(11$\bar{2}$0) In$_{2}$GaAl$_{2}$As$_{5}$ surface (space group R3m, #160), 6.2 Å film by PBEsol+D3(BJ) → electron affinity 4.72 eV
(1 1 0) Ba$_{2}$S$_{3}$ surface (space group I4$_{1}$md, #109), 8.3 Å film by optB88-vdW → electron affinity 2.52 eV
rock-salt CdS (space group Fm-3m), (001) surface, 10.8 Å film by DFT (PBEsol) → electron affinity 4.89 eV [expt.: CdS (P63mc): electron affinity 4.5 eV (n-type)]
(0 1 0) marcasite-type OsP$_{2}$ surface (space group Pnnm, #58), 11.8 Å film by DFT (r2SCAN) → electron affinity 4.83 eV
Sn2SSe2Te (space group Pm), sheet, 2 layers by r²SCAN+D3(BJ) (remark: doubtful) → electron affinity 5.63 eV
rhombohedral Bi2Se3 (space group R-3m), sheet, 1 layer by r²SCAN+D3(BJ) → electron affinity 4.95 eV
(11$\bar{2}$0) wurtzite AlAs surface, 6.0 Å film by PBE0@PBE → electron affinity 3.94 eV [expt.: AlAs (zincblende, F-43m): electron affinity 3.5 eV (298 K)]
(11$\bar{2}$0) Si$_{3}$C surface (space group P3m1, #156), 3.4 Å film by DFT (PBE) → electron affinity 4.43 eV
Ga4AlSb5 (space group Imm2), (100) surface, 6.6 Å film by DFT (r2SCAN) → electron affinity 4.61 eV
Ga2AlSb3 (space group Imm2), (100) surface, 8.7 Å film by PBEsol+D3(BJ) → electron affinity 3.91 eV
Al2CTe (space group R3m), (11-20) surface, 5.4 Å film by DFT-LDA → electron affinity 4.43 eV
(1 1 0) cubic InP surface (space group F$\bar{4}$3m, #216), 16.6 Å film by HSE06@PBE → electron affinity 3.88 eV [expt.: electron affinity 4.4 eV ((110) face, derived from the photoelectric threshold)]
(0 0 1) ordered Sn$_{0.5}$Ge$_{0.5}$O$_{2}$ surface (space group P2$_{1}$/c, #14), 7.4 Å film by RPBE → electron affinity 6.18 eV
HgZnSe2 (space group P3m1), (11-20) surface, 8.5 Å film by DFT-LDA → electron affinity 4.81 eV
ordered GaTe$_{0.5}$S$_{0.5}$, atomically thin sheet by DFT (r2SCAN) (remark: doubtful) → electron affinity 4.28 eV
(1 0 0) K$_{2}$MgCl$_{4}$ surface (space group I4/mmm, #139), 4.9 Å film by DFT (PBEsol) → electron affinity 1.75 eV
PtS2 (space group P-3m1), sheet, 3 layers by rSCAN → electron affinity 5.03 eV
(1 1 0) chalcopyrite AgGaS$_{2}$ surface, 6.0 Å film by DFT-LDA → electron affinity 4.56 eV
LaYSc2O6 (space group Cm), (010) surface, 6.8 Å film by DFT (PBEsol) → electron affinity 1.67 eV
(11$\bar{2}$0) In$_{2}$GaAlN$_{4}$ surface (space group P3m1, #156), 8.4 Å film by TPSS → electron affinity 4.43 eV
SnGeSe2 (space group Cmc21), (110) surface, 12.5 Å film by DFT (r2SCAN) → electron affinity 3.60 eV
(11$\bar{2}$0) K$_{4}$ZnP$_{2}$ surface (space group R$\bar{3}$m, #166), 11.2 Å film by DFT (PBE) → electron affinity 1.36 eV
SnGeBr2I2 (space group P2/m), sheet, 3 layers by DFT-LDA → electron affinity 4.76 eV
MgSn$_{2}$GeO$_{4}$ (space group Pm, #6), atomically thin sheet, 2 layers by r²SCAN+rVV10 (remark: doubtful) → electron affinity 2.63 eV
WSSe (space group P-3m1), sheet, 2 layers by HSE06@PBE → electron affinity 3.11 eV
InTaS2Se2 (space group Pm), sheet, 2 layers by DFT-LDA (remark: doubtful) → electron affinity 5.84 eV
(11$\bar{2}$0) AlB$_{2}$P$_{3}$ surface (space group P3m1, #156), 6.8 Å film by HSEsol → electron affinity 4.49 eV
ScSbSeTe$_{2}$ (space group R3m, #160), atomically thin sheet, 1 layer by PBE+D3(BJ) (remark: doubtful) → electron affinity 4.84 eV
ordered W$_{0.25}$Mo$_{0.75}$O$_{3}$ (space group Cm, #8), atomically thin sheet, 1 layer by rev-vdW-DF2 (remark: doubtful) → electron affinity 7.64 eV
(11$\bar{2}$0) AuAgI$_{2}$ surface (space group R3m, #160), 6.8 Å film by DFT (PBE) (remark: doubtful: the cells may differ in a second way, such as a distortion that only some of them made, so their differences needn't come from the stated change) → electron affinity 3.78 eV
ordered SnSe$_{0.25}$S$_{1.75}$ (space group P3m1, #156), atomically thin sheet, 1 layer by HSE06@PBE (remark: doubtful) → electron affinity 4.93 eV
InCr$_{3}$O$_{4}$Cl$_{4}$ (space group Pmm2, #25), atomically thin sheet, 2 layers by LDA+U (remark: doubtful) → electron affinity 5.13 eV